With PET-OMat-S (machine-learned potential), we obtain for VN (space group P63/mmc) (remark: without LO-TO splitting) a highest zone-center phonon frequency of 641 cm⁻¹. Calculations on FePtPdNi (space group Pmmm) with PET-OMat-S (machine-learned potential) (remark: without LO-TO splitting) yield a highest zone-center phonon frequency of 224 cm⁻¹. Calculations on In2ScYN4 (space group Pmmm) (uniaxial strain ε = +3% along [001]) with GGA-PBEsol (remark: without LO-TO splitting) yield a highest zone-center phonon frequency of 536 cm⁻¹. Calculations on defect chalcopyrite Al2CdTe4 (space group I-4) with GGA-PBE (remark: without LO-TO splitting) yield a highest zone-center phonon frequency of 314 cm⁻¹. With GGA-PBEsol, we obtain for CsCl-type CsBr (biaxially strained by +2.4% in the (110) plane, cell otherwise fixed) (remark: without LO-TO splitting) a highest zone-center phonon frequency of 64 cm⁻¹. Measurements on unstrained CsBr (Pm-3m) find a highest zone-centre phonon of 76.39 cm⁻¹ (measured phonon dispersion). With MACE-MPA-0 (machine-learned potential), we obtain for Co2AlSb (space group Pmn21) (remark: without LO-TO splitting) a highest zone-center phonon frequency of 291 cm⁻¹. Calculations on CuAu-ordered InCuSe2 (-2% biaxial strain parallel to (001)) with PET-OMat-S (machine-learned potential) (remark: without LO-TO splitting) yield a highest zone-center phonon frequency of 205 cm⁻¹. When unstrained InCuSe2 (I-42d) is measured, the highest zone-centre phonon is 212 cm⁻¹ (unpolarised far-infrared reflectivity). With GGA-PBE, we obtain for InGaAlN3 (space group P3m1) (remark: without LO-TO splitting) a highest zone-center phonon frequency of 625 cm⁻¹. Calculations on Ga2InSc2La2N7 (space group Imm2) with PET-OMAD-S (machine-learned potential) (remark: without LO-TO splitting) yield a highest zone-center phonon frequency of 615 cm⁻¹. With DFT-LDA, we obtain for V2CN (space group P4/mmm) (-2.4% biaxial strain parallel to (110)) (remark: without LO-TO splitting) a highest zone-center phonon frequency of 709 cm⁻¹. With PET-OMat-S (machine-learned potential), we obtain for Mg6SnP (space group Amm2) (remark: without LO-TO splitting) a highest zone-center phonon frequency of 305 cm⁻¹. With GGA-PBEsol, we obtain for GaSc4Y3N8 (space group Pmmm) (remark: without LO-TO splitting) a highest zone-center phonon frequency of 673 cm⁻¹. Calculations on trigonal Te (space group P3121) (-2% biaxial strain parallel to (0001)) with PBE+D4 (remark: without LO-TO splitting) yield a highest zone-center phonon frequency of 134 cm⁻¹. Experiment gives unstrained Te (trigonal, P3121) a highest zone-centre phonon of 140 cm⁻¹ (300 K, Raman scattering). Calculations on a two-dimensional crystal of ordered InSe0.5S0.5 with GGA-PBEsol (remark: without LO-TO splitting) yield a highest zone-center phonon frequency of 274 cm⁻¹. With CHGNet 0.3.0 (machine-learned potential), we obtain for V3GeS4O (space group P-6m2) (remark: without LO-TO splitting) a highest zone-center phonon frequency of 930 cm⁻¹. With GFN1-xTB (tight binding), we obtain for a two-dimensional crystal of ordered W0.5Mo0.5Se2 (biaxial in-plane strain ε = -1%) (remark: without LO-TO splitting) a highest zone-center phonon frequency of 312 cm⁻¹. With DFT-LDA, we obtain for alpha-NiS (+2.4% biaxial strain parallel to (0001)) (remark: without LO-TO splitting) a highest zone-center phonon frequency of 300 cm⁻¹. Experimentally, unstrained NiS (R3m) has a highest zone-centre phonon of 370 cm⁻¹ (Raman). Calculations on NbMo (space group R-3m) with MACE-MPA-0 (machine-learned potential) (remark: without LO-TO splitting) yield a highest zone-center phonon frequency of 239 cm⁻¹. Calculations on Li2SnF6 (space group P-31m) (+1% uniaxial strain along [11-20]) with GGA-PBE (remark: without LO-TO splitting) yield a highest zone-center phonon frequency of 529 cm⁻¹. Calculations on a two-dimensional crystal of InSbSeTe2 with GGA-PBE (remark: without LO-TO splitting) yield a highest zone-center phonon frequency of 178 cm⁻¹. Calculations on In3GaSe3S (space group P3m1) with DFT-LDA (remark: without LO-TO splitting) yield a highest zone-center phonon frequency of 286 cm⁻¹. Calculations on w-BN (space group P63mc) with revPBE+D3(BJ) (remark: without LO-TO splitting) yield a highest zone-center phonon frequency of 1134 cm⁻¹. Experiment gives BN (hexagonal, AA' stacking, P63/mmc) a highest zone-centre phonon of 1367 cm⁻¹ (infrared spectroscopy). Calculations on MgIn2Si2 (space group P4mm) with PET-OMat-S (machine-learned potential) (remark: without LO-TO splitting) yield a highest zone-center phonon frequency of 359 cm⁻¹. With SevenNet-l3i5 (machine-learned potential), we obtain for Sb2TaMoO8 (space group I-4) (remark: without LO-TO splitting) a highest zone-center phonon frequency of 800 cm⁻¹. Calculations on PdRb2F6 (space group Fm-3m) (biaxially strained by -3% in the (001) plane, cell otherwise fixed) with GGA-PBEsol (remark: without LO-TO splitting) yield a highest zone-center phonon frequency of 596 cm⁻¹. Calculations on Sn3InAu (space group Cc) with PET-MAD-S 1.6 (machine-learned potential) (remark: without LO-TO splitting) yield a highest zone-center phonon frequency of 136 cm⁻¹. With PET-OMAD-S (machine-learned potential), we obtain for GaIn2As3 (space group Imm2) (in the In2GaSb3 lattice) (remark: without LO-TO splitting) a highest zone-center phonon frequency of 179 cm⁻¹. With PET-OMat-S (machine-learned potential), we obtain for Ta3NbIr8 (space group P3m1) (remark: without LO-TO splitting) a highest zone-center phonon frequency of 283 cm⁻¹. With MACE-MPA-0+D3(BJ) (machine-learned potential), we obtain for monoclinic NiP2 (-1.6% biaxial strain parallel to (100)) (remark: without LO-TO splitting) a highest zone-center phonon frequency of 440 cm⁻¹. With r²SCAN, we obtain for ordered In0.2Ga0.6Al0.2P (space group R3m) (+1.5% biaxial strain parallel to (0001)) (remark: without LO-TO splitting) a highest zone-center phonon frequency of 453 cm⁻¹. With MACE-MPA-0 (machine-learned potential), we obtain for ordered HfGe0.5Si0.5O4 (space group Cmm2) (remark: without LO-TO splitting) a highest zone-center phonon frequency of 829 cm⁻¹. Calculations on AlGa2PAs2 (space group P3m1) with r²SCAN+D3(BJ)-ATM (remark: without LO-TO splitting) yield a highest zone-center phonon frequency of 437 cm⁻¹.